Calculated properties

## Rb$_2$VBr$_6$ (space group I4/mmm)
r2SCAN+U+rVV10 results
calculated density: 4.22 g/cm^3
E$_{compound}$ − E$_{competing}$ phases: 3 meV atom⁻¹

## RbCoF$_4$ (space group P2$_1$/c)
r2SCAN+U results
calculated band gap E$_g$: 2.6 eV

## TcIrGa$_4$ (space group F222)
HSE results
calculated band gap E$_g$: 1.1 eV

## Na$_5$Co$_2$S$_4$Br (space group I4mm)
r²SCAN results
calculated smallest valence-to-conduction band separation at the same k-point: 1.64 eV

## Pb$_2$Tm$_2$Te$_3$S$_2$ (space group R$\bar{3}$m)
r²SCAN results
V/N: 30 Å³ per atom

## Li$_4$Ba$_3$Ti$_2$N$_6$ (space group P2$_1$/c)
r2SCANh results
calculated band gap E$_g$: 2.2 eV

## Be$_2$OF$_2$ (space group Cmc2$_1$)
r²SCAN results
calculated density: 2.72 g/cm^3
E$_{compound}$ − E$_{competing}$ phases: 47 meV atom⁻¹
cohesive energy E$_c$: 5.69 eV per atom

## NaCuSe (space group P4/nmm)
optB86b-vdW results
V/N: 19 Å³ per atom
measured: volume 19.11 Å³/atom (diffraction)

## BaZn2P2 (space group I4/mmm)
r2SCAN+rVV10 results
net spin moment: 0.0 μB per atom

## K$_3$N$_2$O$_2$(N$_3$) (space group P$\bar{1}$)
r²SCAN results
net spin moment: 0.0 μB per atom

## Gd$_6$MgSb$_2$ (space group P$\bar{6}$2m)
GGA-PBE results
net spin moment: 5.3 μB per atom

## SrI$_2$ (space group I4$_1$/amd)
r2SCAN+rVV10 results
ΔE$_f$: -1.9 eV per atom
measured: SrI2 (Pbca): formation enthalpy -570 kJ/mol (298 K)

## rhombohedral BaTiO3 (space group R3m)
DD-r2SCANH with spin-orbit coupling results
calculated band gap E$_g$: 4.5 eV
measured: BaTiO3 (perovskite, P4mm): band gap 3.3 eV (approximate)

## La3Mg3Ag2Zn (space group P-62m)
GGA-PBE results
net spin moment: 0.0 μB per atom

## NaFeO2 (space group Pna21)
r²SCAN results
ΔE$_f$: -1.8 eV per atom
measured: formation enthalpy -698.3 kJ/mol (orthorhombic, 298 K)

## Sr2Ni3Si3P6 (space group R32)
r²SCAN results
ΔE$_f$: -0.5 eV per atom

## EuTiO3(OH) (space group C2/m)
r²SCAN results
remark: the magnetic order is undecided
largest atomic magnetic moment: 5.94 μB
μ_0M_s: 0.82 T
energy change from FM to the most stable non-FM ordering: 0.0 meV per magnetic atom

## NaScSe$_2$ (space group R$\bar{3}$m)
r2SCAN+rVV10 results
net spin moment: 0.0 μB per atom

## Sr$_5$Cr$_5$O$_{14}$ (space group R$\bar{3}$m)
r2SCAN+U results
largest atomic magnetic moment: 2.30 μB
μ_0M_s: 0.00 T
spin polarization ratio at the Fermi energy (absolute value): 99 %
energy change from FM to the most stable non-FM ordering: -68 meV per magnetic atom

## Mg2Ni3Si (space group R-3m)
r²SCAN results
calculated density: 5.41 g/cm^3
E$_{compound}$ − E$_{competing}$ phases: -35 meV atom⁻¹
cohesive energy E$_c$: 4.12 eV per atom
electronic DOS g(E$_F$): 0.37 per eV per atom

## MgNiO$_2$ (space group P4/mmm)
r2SCAN+rVV10 results
V/N: 9 Å³ per atom

## BiCrO$_4$ (space group I4$_1$/a)
r2SCAN+U results
V/N: 13 Å³ per atom

## Ti$_5$Si$_3$O (space group P6$_3$/mcm)
r²SCAN results
calculated density: 4.64 g/cm^3
E$_{compound}$ − E$_{competing}$ phases: -54 meV atom⁻¹
cohesive energy E$_c$: 5.79 eV per atom
electronic DOS g(E$_F$): 0.53 per eV per atom

## TiSiO$_4$ (space group I4$_1$/amd)
r²SCAN results
calculated density: 4.00 g/cm^3
E$_{compound}$ − E$_{competing}$ phases: 120 meV atom⁻¹
cohesive energy E$_c$: 6.51 eV per atom

## TaIrSi (space group F$\bar{4}$3m)
r²SCAN results
net spin moment: 0.0 μB per atom

## LuGaO$_3$ (space group R$\bar{3}$)
HSE results
calculated band gap E$_g$: 5.6 eV

## Na$_8$Ta$_2$S$_9$ (space group P$\bar{1}$), spin polarisation off
r²SCAN results
V/N: 25 Å³ per atom

## K$_2$Au$_2$In (space group Immm)
r²SCAN results
V/N: 30 Å³ per atom

## K$_2$Mg(CO$_3$)$_2$ (space group R$\bar{3}$m)
r²SCAN results
calculated smallest valence-to-conduction band separation at the same k-point: 4.90 eV

## SmZn$_5$ (space group P6/mmm)
GGA-PBE results
B$_0$: 78 GPa

## ThTiO$_4$ (space group P2$_1$/c)
r²SCAN results
calculated density: 7.56 g/cm^3
E$_{compound}$ − E$_{competing}$ phases: 38 meV atom⁻¹
cohesive energy E$_c$: 7.37 eV per atom

## fluorite-type ScH2 (space group Fm-3m)
r²SCAN results
ΔE$_f$: -0.7 eV per atom
measured: formation enthalpy -200 kJ/mol